Computed values

compound & symmetry & case & functional & remark & result & lab value \\
\hline
MOF-74(Mg) with 1 out of 6 Mg atoms replaced by Cd and F on the aromatic rings & - & - & r2SCAN-D4 & - & binding of PH3 79.4 kJ/mol; binding of CO2 54.6 kJ/mol; largest sphere that passes 10 Å & - \\
Li2SrIr & R-3m & - & r²SCAN & - & volume 19.8 Å³/atom & - \\
LiBO₂ & I4̄2d, #122 & - & r2SCAN+rVV10 & - & density 2.92 g/cm³; energy above competing phases -42 meV/atom; cohesive energy 6.01 eV/atom & LiBO2 (P21/c): density = 2.223 g/cm³ (298 K) \\
NbI2 & F-43m & - & r²SCAN & - & formation energy -0.48 eV/atom & - \\
junction formed from 60 nm of Ge containing 2×10¹⁹ Ga atoms/cm³ over 1×10¹⁶ As atoms/cm³ by a drive-in of 0.3 s at 750 °C & - & - & VASP (r2SCAN) with the Fermi model & - & active dopant at the surface 2.00 10¹⁹ cm⁻³ & - \\
Rh₂GeSb & Pmn2₁, #31 & non-spin-polarized & r²SCAN & - & volume 16.9 Å³/atom & - \\
SrO & P63/mmc & - & r²SCAN & - & magnetic moment 0.00 μB/atom & - \\
Pb₂BI₇ & P1, #1 & Hᵢ & r2SCAN+rVV10, against HSE06's band edges & - & defect's donor level, below the conduction-band bottom 1.54 eV; interstitial hydrogen's acceptor level above the valence-band top 1.72 eV; defect's deepest level, from the nearer band edge 1.54 eV & - \\
Li₄TiS₄ & I4̄2m, #121 & - & HSE & - & theoretical band gap 3.45 eV & - \\
Sr3MgNb2O9 & P-3c1 & - & r²SCAN & - & volume 12.8 Å³/atom & - \\
CuNbCl₆ & Cm, #8 & - & HSE & - & theoretical band gap 2.30 eV & - \\
Ra₂CaF₆ & P3̄, #147 & - & r2SCAN+rVV10 & - & magnetic moment 0.00 μB/atom & - \\
ZrGeSi & Cmcm, #63 & - & r²SCAN & - & volume 17.5 Å³/atom & - \\
Be15GeS16 & I-43m & - & r²SCAN & - & volume 15.1 Å³/atom & - \\
zincblende ZnTe & - & (110)-oriented surface & band alignment in G0W0 (on r2SCAN's bands) & - & ionisation energy by G0W0 6.19 eV; electron affinity by G0W0 at the most stable face 3.55 eV & ionisation energy = 5.75 eV ((110) face); ZnTe (F-43m): electron affinity = 3.5 eV (approximate value) \\
Ni₂SbTe₂ & Amm2, #38 & - & r²SCAN & - & magnetic moment 0.00 μB/atom & - \\
SrY₂O₄ & Fd3̄m, #227 & - & DD-r2SCANH with spin-orbit coupling & - & theoretical band gap 6.60 eV & SrY2O4 (Pnma): band gap = 6.1 eV (vacuum-ultraviolet reflectance) \\
TlCuWS₄ & I4̄, #82 & - & r2SCAN+rVV10 & - & magnetic moment 0.00 μB/atom & - \\
Nb₂MoO₆(SeO₃)₂ & C2, #5 & - & HSE06+D3 & - & volume 14.3 Å³/atom & - \\
SrCdAs₂O₇ & P1̄, #2 & - & DD-r2SCANH with spin-orbit coupling & - & excess of the least direct gap over the band gap by DD-r2SCANH 0.14 eV & - \\
CePd₂Ga₃ & P6/mmm, #191 & - & r²SCAN & the magnetic order is undecided & magnetic moment 0.00 μB/atom & - \\
ZrPS & Immm, #71 & - & GGA-PBE & - & volume 18.1 Å³/atom & - \\
Ti₂CuCd & P4/nmm, #129 & (001)-oriented surface & RPBE & - & adsorption energy of H by RPBE 0.49 eV; adsorption energy of CH3 by RPBE 1.21 eV; adsorption energy of H less that of CH3 by RPBE -0.72 eV & - \\
VFeAs₂ & P2₁/m, #11 & - & r²SCAN & - & volume 15.2 Å³/atom & - \\
Ag₃TaSe₄ & P4̄3m, #215 & - & HSE & - & theoretical least direct gap 2.92 eV & - \\
c-Na₃SbS₄ & - & - & HSE & - & theoretical least direct gap 3.14 eV & - \\
30 nm of silicon doped with phosphorus to 1×10²¹ cm⁻³ over a background boron concentration of 1×10¹⁸ cm⁻³ following a 0.012 s anneal at 1250 °C with 0.48 times the interstitial density & - & - & VASP (LDA) & - & drive-in 13.3 nm; sheet resistance 135 Ω/sq; slope at the junction 1.38 nm/decade; active dopant at the surface 41.8 10¹⁹ cm⁻³ & - \\
BeGaPTe & P3m1, #156 & - & r2SCAN+rVV10 & - & density 4.64 g/cm³; energy above competing phases 28 meV/atom; cohesive energy 3.70 eV/atom & - \\
Pb₃TiO₆ & I4mm, #107 & - & rev-vdW-DF2 & - & magnetic moment 0.00 μB/atom & - \\
CdGeSe3 & I-42d & - & r2SCAN+rVV10 & - & theoretical band gap 1.66 eV & - \\
10 µm of 3C-AlGaN2, doped to 2e15 cm⁻³ & - & - & Quantum ESPRESSO (PBE) & - & breakdown voltage 1920 V; log10 of the tunnelling current at breakdown -8.52 A/cm²; electrons' drift velocity at breakdown 1.15 10⁷ cm/s & - \\
K2ZnO2 & Ibam & interstitial O & r²SCAN & - & binding energy of one added O atom 0.19 eV; volume that one added O atom takes up 13.9 Å³; change of the cell's net moment with one O atom added 0.00 μB & - \\